{"formula": "orthorhombic CuZn2Ta2N5", "sg": "No. 36", "xc": "HSE", "theoretical smallest valence-to-conduction band separation at the same k-point [eV]": 3.02, "bandgap calculated with spin–orbit coupling (SOC) [eV]": 2.87}
{"formula": "rhombohedral CuGaAl", "sg": "No. 166", "xc": "r²SCAN", "volumetric mass density [g/cm³]": 5.66, "cohesive energy [eV/atom]": 3.60, "DOS at E_F [per eV per atom]": 0.265}
{"formula": "monoclinic MgVSi2O6", "sg": "No. 14", "xc": "r2SCAN+U", "largest site-resolved magnetic moment [Bohr magnetons]": 2.20, "μ_0M [T]": 0.00, "FM stabilisation energy against the most favourable competing order [meV per magnetic atom]": -87}
{"formula": "Mg2ScO2(BO3)", "sg": "Pbam", "xc": "r²SCAN", "incompressibility [GPa]": 152}
{"formula": "cubic AcAl2", "sg": "No. 227", "case": "(311) slab", "xc": "r²SCAN", "electron work function [eV]": 3.00}
{"formula": "orthorhombic YMnGe", "sg": "No. 62", "xc": "r²SCAN", "G-modulus [GPa]": 61, "Young's modulus [GPa]": 147}
{"formula": "tetragonal In4TiO4", "sg": "No. 82", "case": "(112) slab", "xc": "r2SCAN+rVV10", "specific surface energy [J/m^2]": 0.36}
{"formula": "orthorhombic Rh2SnTe", "sg": "No. 31", "case": "(101) slab", "xc": "RPBE", "ΔE_H (RPBE) [eV]": -0.19}
{"formula": "tetragonal Th2GeSe", "sg": "No. 141", "case": "(001) slab", "xc": "r2SCAN+rVV10", "specific surface energy [J/m^2]": 1.03}
{"formula": "rhombohedral Fe2Sn", "sg": "No. 166", "observed": "Fe2Sn (P63/mmc): volume 13.45 Å³/atom (diffraction)", "xc": "r²SCAN", "volume per atom [Å³/atom]": 15.5}
{"formula": "hexagonal CaNi3O6", "sg": "No. 176", "xc": "r2SCAN+U", "surface energy weighted by Wulff facet area fractions [J/m^2]": 1.08, "flatness of the Wulff polyhedron": 1, "sphericity (Wulff construction)": 0.94, "formation energy of a 5-nanometer particle [eV/atom]": -1.316}
{"formula": "tetragonal In2SeS2", "sg": "No. 109", "xc": "r2SCAN+rVV10", "incompressibility [GPa]": 21}
{"formula": "tetragonal Ba3Sc2O5Cl2", "sg": "No. 139", "xc": "HSE", "E_f [eV/atom]": -3.20}
{"formula": "NaLi2AlS3", "sg": "Pnma", "case": "P on S's site", "xc": "r2SCAN, against HSE06's band edges", "donor energy level below the bottom of the conduction band [eV]": 3.30, "acceptor CTL w.r.t. VBM [eV]": 1.95, "deepest defect level measured from the nearest band edge [eV]": 1.95, "acceptor-related photoluminescence band maximum ħω_max [eV]": 1.97, "classical barrier for nonradiative carrier capture [eV]": 1.37}
{"formula": "orthorhombic Mg3WN4", "sg": "No. 62", "xc": "HSE", "theoretical smallest valence-to-conduction band separation at the same k-point [eV]": 4.41}
{"formula": "trigonal Mn13Si2I24", "sg": "No. 147", "case": "(2-1-11) slab", "xc": "r2SCAN+U+rVV10", "specific surface energy [J/m^2]": 0.24}
{"formula": "hexagonal Be3TaN3", "sg": "No. 187", "case": "(10-11) slab", "xc": "r²SCAN", "remark": "may be polar", "specific surface energy [J/m^2]": 2.45}
{"formula": "SrLa16Au24Al7", "sg": "Cm", "xc": "GGA-PBEsol", "volumetric mass density [g/cm³]": 10.64, "decomposition energy ΔE_d (compound minus competing phases) [meV/atom]": 39, "DOS at E_F [per eV per atom]": 0.66}
{"formula": "GeIrO4", "sg": "Cmmm", "xc": "r²SCAN", "volume per atom [Å³/atom]": 10.1}
{"formula": "trigonal BaBe2WN4", "sg": "No. 159", "xc": "TASK", "theoretical difference between the minimum direct gap and the fundamental gap with the TASK functional [eV]": 0.60}
{"formula": "monoclinic (COS)(CO2)8", "sg": "No. 8", "xc": "r2SCAN+D3", "volume per atom [Å³/atom]": 15.3}
{"formula": "triclinic La2Ru2Ga3", "sg": "No. 2", "xc": "r²SCAN", "remark": "+0.37 eV on another face", "r²SCAN adsorption energy of CH3 [eV]": 0.13}
{"formula": "cubic BiRhS", "sg": "No. 198", "case": "(110) slab", "xc": "r²SCAN", "specific surface energy [J/m^2]": 1.05}
{"formula": "rhombohedral Ti3Si2N6", "sg": "No. 166", "case": "non-spin-polarized", "xc": "r²SCAN", "volumetric mass density [g/cm³]": 4.24, "cohesive energy [eV/atom]": 6.27, "DOS at E_F [per eV per atom]": 0.231}
{"formula": "hexagonal Zr36WAl17C18", "sg": "No. 187", "xc": "GGA-PBEsol", "magnetic moment per atom [μ_B/atom]": 0.00}
{"formula": "orthorhombic Y3Bi5O8I4Br4", "sg": "No. 35", "xc": "r2SCAN+rVV10", "magnetic moment per atom [μ_B/atom]": 0.00}
{"formula": "Na3Li(C2O4)2", "sg": "P-1", "xc": "r2SCAN+rVV10", "E_f [eV/atom]": -1.69}
{"formula": "K2Zn2PdO4", "sg": "P42/m", "xc": "r2SCAN, with faces that a learned potential relaxed and DFT didn't", "E_f (5 nm NP, from slabs relaxed by MLIP, not DFT) [eV/atom]": -1.219}
{"formula": "La2Bi4O8Te", "sg": "P4/mmm", "xc": "r2SCAN+rVV10", "E_f [eV/atom]": -2.05}
{"formula": "Mn2Ni3Ga", "sg": "P63/mmc", "xc": "r²SCAN", "volumetric mass density [g/cm³]": 7.87, "decomposition energy ΔE_d (compound minus competing phases) [meV/atom]": 65, "cohesive energy [eV/atom]": 4.17, "DOS at E_F [per eV per atom]": 0.61}
{"formula": "rhombohedral TlHf21Sb13N15", "sg": "No. 146", "xc": "r²SCAN", "E_f [eV/atom]": -1.16}
{"formula": "trigonal CoNiAlSi2", "sg": "No. 156", "xc": "r²SCAN", "E_f [eV/atom]": -0.49}